Calculated properties

We ran rMS-RPBEl on cubic Ba₄Te₃Se (space group Pm3̄m, cubic) and found that its calculated direct band gap is 2.108 eV.
When Rb2AsPS4 (space group P1) is calculated with GGA-PBEsol (remark: doubtful), the orientationally averaged effective hole mass (harmonic average) is 1.839 mₑ.
When orthorhombic InGa₄Sb₃Te₃ (space group Pmm2, orthorhombic) is calculated with LAK (remark: doubtful: it includes the strain energy of another functional's geometry), the energy of mixing ΔE_mix (reference states: Ga₅Sb₃Te₃ and In₅Sb₃Te₃, both in space group Pmm2) is 15.20 meV atom⁻¹.
We ran SOGGA on W4CuAgAl6 (space group C2/m) and found that its density of states within about 0.4 eV of the Fermi energy is 0.542 states/eV per atom.
When Ga7P2As3Sb2 (space group R3m) is calculated with HISS, the calculated bandgap energy is 0.60 eV.
When orthorhombic Mg₃MoP₄ (space group Pmn2₁, orthorhombic) ([100] axis strained uniaxially by +0.5%) is calculated with r²SCAN, the calculated direct band gap is 1.155 eV.
We ran HSEsol on FeSi-type PdAl and found that its lowest zone-center optical phonon frequency (negative if imaginary) is 132.8 1/cm.
When rhombohedral In₂Ga₃Sb₅ (space group R3m, rhombohedral) is calculated with PET-MAD-S 1.6 (machine-learned potential) (remark: without LO-TO splitting), the highest optical phonon frequency at Γ is 214 1/cm.
We ran GGA-PBEsol on chalcopyrite ZnGeP2 (space group I-42d) (+1.12% shear strain between [100] and [001]) and found that its calculated direct band gap is 1.220 eV. Experimentally, unstrained ZnGeP2 (I-42d) has a smallest direct gap of 2.34 eV (300 K, reflectance spectra).
We ran HSE on L12 HfPt₃ (-0.75% equibiaxial strain in (001)) and found that its lowest zone-center optical phonon frequency (negative if imaginary) is 113.4 1/cm.
We ran WC on cubic LiZrIrGe (space group F4̄3m, cubic) and found that its electron effective mass is 0.48 mₑ.
We ran r²SCAN on tetragonal Ga₂AlP₃ (space group I4̄m2, tetragonal) (+2% equibiaxial strain in (001)) and found that its volume is 20.8 A^3/atom.
We ran GFN1-xTB (tight binding) on orthorhombic SnSi₂ (space group Imma, orthorhombic) (-1.5% equibiaxial strain in (001)) and found that its elastic strain energy is 3.181 meV atom⁻¹ and its average in-plane normal stress (+ tensile, − compressive) is -1.298 GPa.
We ran r²SCAN on rock-salt indium antimonide (space group Fm3̄m, cubic) and found that its volume is 28.2 A^3/atom. Experiment gives InSb (F-43m) a volume of 34.12 Å³/atom (diffraction).
We ran HSE on rhombohedral BaScSe₂ (space group R3̄m, rhombohedral) and found that its Debye characteristic temperature from elastic data is 287.7 K.
We ran r²SCAN on LiH (space group R3m) (-3% biaxial strain in the (0001) plane) and found that its volume is 7.7 A^3/atom. As measured, unstrained LiH (Fm-3m) has a volume of 8.45 Å³/atom (diffraction).
We ran PET-MAD-S 1.6 (machine-learned potential) on triclinic Ta₅NbAs₂P₄ (space group P1, triclinic) and found that its compression modulus is 170 GPa.
When monoclinic copper zinc silicon sulfide (Cu₂ZnSiS₄) (space group Pc, monoclinic) ([100] axis strained uniaxially by -2%) is calculated with PET-OMat-S (machine-learned potential), the elastic strain energy is 3.257 meV atom⁻¹ and the uniaxial stress σ (positive in tension) is -2.827 GPa.
We ran r²SCAN on tetragonal TiIrRhIn (space group I4̄m2, tetragonal) (-1% equibiaxial strain in (001)) and found that its (001) out-of-plane strain is 1.101 %.
We ran r²SCAN-L on trigonal Hg₃SSe₂ (space group P3m1, trigonal) and found that its formation enthalpy is -0.16 eV per atom.
We ran PBE0 on rhombohedral Hg₂Zn₃S₅ (space group R3m, rhombohedral) and found that its C33 is 129.9 GPa, its C44 is 22.70 GPa, its VRH Poisson's ratio is 0.332, its longitudinal wave velocity of the polycrystalline aggregate is 4.233 km s⁻¹, its transverse wave speed cT in a polycrystalline solid is 2.123 km s⁻¹ and its Debye characteristic temperature from elastic data is 252.3 K.
When monoclinic CsCdClBr₂ (space group P2₁/m, monoclinic) is calculated with r²SCAN, the lowest zone-center optical phonon frequency (negative if imaginary) is 34.96 1/cm, the average high-frequency dielectric constant is 3.049 and the long-wavelength index of refraction (isotropic average) is 1.746.
We ran r²SCAN on Sn7Se5Te2 (space group R-3m) (on the lattice of Pb7Se5Te2) (remark: without LO-TO splitting) and found that its highest optical phonon frequency at Γ is 137 1/cm.
When TiCuAl2 (space group P4/mmm) is calculated with GGA-PBEsol, the calculated bandgap energy is 0.00 eV.
When BaMgIn2 (space group Fm-3m) is calculated with DFT-LDA, the longitudinal wave velocity of the polycrystalline aggregate is 2.781 km s⁻¹, the transverse wave speed cT in a polycrystalline solid is 0.880 km s⁻¹ and the Debye characteristic temperature from elastic data is 98.78 K.
When cubic Cs₂SrCaCl₆ (space group Fm3̄m, cubic) is calculated with TASK (remark: doubtful), the orientationally averaged effective hole mass (harmonic average) is 2.263 mₑ.
When Sr2CaAg3 (space group P4/mmm) is calculated with GGA-PBEsol, the lowest zone-center optical phonon frequency (negative if imaginary) is 47.78 1/cm, the 300 K lattice-scattering resistivity in the basal plane is 16.97 uOhm cm, the phonon contribution to the c-axis resistivity at room temperature is 19.68 uOhm cm, the electron-phonon coupling strength λ is 0.397 and the electron mean free path λ (300 K) is 7.524 nm.
When hexagonal CuAl₆Si₂ (space group P6̄2m, hexagonal) is calculated with r²SCAN, the volume is 15.5 A^3/atom.
We ran PET-OMat-S (machine-learned potential) on BaZrF6 (space group Cmme) (+3% biaxial strain in the (001) plane) and found that its elastic strain energy is 9.297 meV atom⁻¹ and its average in-plane normal stress (+ tensile, − compressive) is 3.153 GPa.
We ran r²SCANh on rhombohedral Ga₂Al₂P₃Sb (space group R3m, rhombohedral) and found that its calculated direct band gap is 0.965 eV.
When monoclinic In₂BaCl₂Br₂ (space group C2/m, monoclinic) is calculated with rVV10, the compression modulus is 16 GPa.
We ran GGA-PBEsol on cubic InNbCu₄ (space group F4̄3m, cubic) and found that its compression modulus is 156 GPa.